Computed values

Calculations on trigonal Sc2SCl2 (P-3m1) with GGA-PBEsol yield a computed E_g of 0.0 eV.
Calculations on triclinic CaGe2O5 with HSE yield a computed E_g of 4.6 eV.
With r²SCAN, we obtain for monoclinic thallium(I) tellurite (Cm) a computed E_g of 2.2 eV.
With PBE0, we obtain for tetragonal hafnium molybdate (P4/nnc) a computed E_g of 5.3 eV.
Calculations on tetragonal SrBrCl (P4/nmm) with HSE yield a computed E_g of 5.7 eV.
With HSE, we obtain for ZnGa2SiN4 (I-42m) a computed E_g of 4.0 eV.
Calculations on orthorhombic BaH2S2 (Cmc2_1) with HSE yield a computed E_g of 4.4 eV.
Calculations on cubic InCs3F6 (Fm-3m) with HSE yield a computed E_g of 7.2 eV.
Calculations on tetragonal InCsF4 (P4/mbm) with HSE yield a computed E_g of 6.5 eV.
Calculations on tetragonal AlGaLi2Si2 (P-4m2) with HSE yield a computed E_g of 0.5 eV.
Calculations on r-BN (R3m) with G0W0 with spin-orbit coupling yield a computed E_g of 6.4 eV. Experimentally, it has an optical gap of 5.95 eV (3-layer polytype, 8 K, micro-photoluminescence).
Calculations on g-tricarbon tetranitride (P-6m2) with HSE yield a computed E_g of 3.0 eV.